Formula  Symmetry  Case  Functional  Remark  Result  measured
ZnMgNI  R3m  8 GPa  PBE  -  change in volume -9.655 %  -
MoTiN2  R-3m  -  MACE-MPA-0 (machine-learned potential)  -  lowest optical phonon at the zone centre (negative if imaginary) -118.6 cm⁻¹  -
BaMnSb2  I4/mmm  at 8 GPa  r2SCAN  -  volume 27 Å³/atom  BaMnSb2 (I4/mmm) at ambient pressure: volume = 31.22 Å³/atom (diffraction)
VMoSe4  P-6m2  -  rev-vdW-DF2  -  volume 20 Å³/atom  -
TaSi3C2Ge2  Cmm2  -  r2SCAN  -  density 5.798 g/cm³; mean distance to the nearest neighbour 2.042 Å; lattice constant a 6.206 Å; lattice constant b 7.383 Å; lattice constant c 5.431 Å; mean distance from the Ta site to its 4 nearest neighbours 2.353 Å  -
rock-salt LiCl  Fm-3m  +2% uniaxial strain along [111], other dimensions held  PBE  -  energy relative to the unstrained cell 1.380 meV/atom; uniaxial stress, positive in tension 1.270 GPa  -
NiFeB2  Pmn21  uniaxially strained by +1.5% along [100], zero transverse strain  PBE  -  energy relative to the unstrained cell 2.118 meV/atom; uniaxial stress, positive in tension 6.253 GPa  -
tetragonal TiPbO3  -  +2.4% (001) biaxial strain  PBEsol  -  energy relative to the unstrained cell 8.019 meV/atom  -
NbHfO4  R-3m  -1% (0001) biaxial strain  PET-OMat-S (machine-learned potential)  -  energy relative to the unstrained cell 2.570 meV/atom; mean in-plane stress, positive in tension -3.828 GPa  -
CrTi3Na2O9  C2/m  -  PBE+U  -  net moment 0.1 μB/atom  -
Ga5P3Sb2  R3m  -  r2SCAN  -  energy of formation -0.3 eV/atom  -
Ti2TaNbN4  R3m  +1.6% biaxial strain in the (0001) plane  r2SCAN  -  strain normal to the (0001) plane -1.566 %  -
Hf2SnBaO6  P4/mmm  5 GPa  revPBE  -  volume 14 Å³/atom  -
RuSr2O4  Fmmm  -  r2SCAN  -  volume 14 Å³/atom  RuSr2O4 (I4/mmm): volume = 13.63 Å³/atom (295 K, diffraction)
ReMo3S8  P-6m2  -  rev-vdW-DF2  doubtful: it includes the strain energy of another functional's geometry  energy of formation -0.9 eV/atom  -
high tridymite (SiO2)  -  +1.5% [0001]/[1-100] shear strain  PBE  -  calculated smallest direct gap 5.369 eV  unstrained SiO2 (P42/mnm): optical gap = 8.75 eV (single crystal, 290 K, optical absorption threshold)
CoFe2Ag3O6  C2/m  -  PBE+U  -  largest spin moment on one atom 4.270 μB  -
Al2FeLa3O9  P4/mmm  +1.6% (001) biaxial strain  PBEsol  doubtful  largest spin moment on one atom 2.102 μB  -
Eu2SiS4  P21/m  -  PBE+U  -  energy of formation -1.8 eV/atom  -
PtCoGeSi  Pmc21  -  r2SCAN  -  density of states within about 0.2 eV of the Fermi level 0.196 states/eV per atom  -
SnSSe  -  2D sheet, at the lattice parameters of WSSe  PBE  -  calculated band gap 0.0 eV  -
MoTiSr2O6  I4/m  -  HSE06  -  largest spin moment on one atom 0.906 μB  -
ZnMg5Se6  R3  -  HSE06@PBE  -  calculated band gap 3.2 eV  -
TaTi  R-3m  -  PBE  -  density of states within about 0.2 eV of the Fermi level 1.488 states/eV per atom; mean Fermi velocity 4.180 10⁵ m/s  -